First-principles data

ZnO [P3m1] / rigid-ion Morse (force field) / cell volume per atom: 11.7 Å3/atom [measured: ZnO (P63mc): volume = 11.90 Å³/atom (293 K, diffraction)]
TiS [P-6m2, #187] / HISS+SOC / density of electronic states g(E) within roughly 0.2 eV on either side of the Fermi level: 0.089 states/eV per atom
TaNbAsP [Pc], +0.5% biaxial strain in the (010) plane / r2SCAN meta-GGA (remark: without LO-TO splitting) / ω_max(Γ): 371 cm⁻¹
VTe2 [P-3m1], +2.4% shear strain between [1-100] and [0001] / rVV10 / lowest ω_opt(Γ) (< 0 if imaginary): 96.97 cm⁻¹
Cd2HgZnTe4 [R3m] / DFT-LDA / reciprocal of the direction-averaged inverse hole effective mass: 0.082 m₀
Cu6Ga2N [Fm-3m, #225] / MS2 / cell volume per atom: 11.7 Å3/atom
CdHg2BeS4 [Cm, #8] / r2SCAN meta-GGA / cell volume per atom: 22.4 Å3/atom
BaSO4 [I4_1/amd, #141] / EV93 / mean high-frequency relative permittivity: 2.606 / static refractive index n(0) averaged over directions: 1.614 / refractive index difference ne − no: 0.097 [measured: BaSO4 (barite, Pnma): refractive index = 1.636; BaSO4 (baryte, Pnma): size of the birefringence = 0.012 (single crystal, at 589 nm)]
Fe3InAl2 [P4/mmm, #123] / HSE06 hybrid DFT (remark: doubtful: the cell isn't fully relaxed) / density of electronic states g(E) within roughly 0.2 eV on either side of the Fermi level: 0.245 states/eV per atom / spin polarisation near the Fermi level: -16.30 % / largest local magnetic moment (spin contribution): 3.101 μB
PdRh3 [P-6m2] / DFT (PBEsol) / cell volume per atom: 13.8 Å3/atom
La3MnSb [P4mm, #99] / HSE06 hybrid DFT (remark: without LO-TO splitting) / ω_max(Γ): 315 cm⁻¹
LaMoN3 [Pmc2_1, #26] / HSE06 hybrid DFT / mass density: 6.710 g/cm^3 / average nearest-neighbour interatomic distance: 1.953 Å / unit cell dimension a: 3.745 Å / b-axis lattice constant: 5.929 Å / cell parameter along the c axis: 6.173 Å / ⟨d⟩ from the La site to its 8 NNs: 2.629 Å
Sn2Ge4SiC [Fmm2, #42], +2.4% strain applied along the [001] axis / DFT (PBEsol) / cell volume per atom: 22.0 Å3/atom
Sr4CaCdO6 [C2/m] / AM05 (remark: doubtful) / reciprocal of the direction-averaged inverse hole effective mass: 1.755 m₀
ordered In0.2Al0.8As0.8Sb0.2 [R3m, #160] / r2SCAN meta-GGA / CBM effective mass: 0.11 m₀
NaKPdH2 [I4mm] / DFT (PBEsol) / formation energy: -0.22 eV per atom
VRuSi [P6_3/mmc, #194] / TM / density of electronic states g(E) within roughly 0.2 eV on either side of the Fermi level: 0.670 states/eV per atom
ordered Ga0.6Al0.4P0.4Sb0.6 [R3m, #160] / MS0 / theoretical smallest direct gap: 0.737 eV
Na2CdGeSeS3 [Cm, #8] / r2SCAN meta-GGA / formation energy: -0.91 eV per atom
PtIrAl2 [Fm-3m] / DFT (PBEsol) / formation energy: -0.88 eV per atom
cinnabar-type HgO, +1.5% equibiaxial strain in (11-20) / BLYP+D3(BJ) / lowest ω_opt(Γ) (< 0 if imaginary): 35.59 cm⁻¹
ordered Cs0.5RbK0.5S [P-4m2, #115], +3.6% strain along the [100] axis, no transverse cell relaxation / HSE06 hybrid DFT / theoretical energy gap: 2.78 eV
ScAgCr2O8 [I-4m2, #119] / r2SCAN meta-GGA / cell volume per atom: 12.3 Å3/atom
PtAl5 [P-3m1] / EAM (force field) (remark: doubtful: it relaxed to a cell whose proportions differ from the given one's by over 8%) / arithmetic mean of the Voigt and Reuss shear moduli: 36.12 GPa / Hill Young's modulus EH: 95.97 GPa / stiffness matrix element C11: 172.2 GPa / stiffness matrix element C12: 86.62 GPa / stiffness matrix element C13: 65.01 GPa / stiffness matrix element C33: 102.1 GPa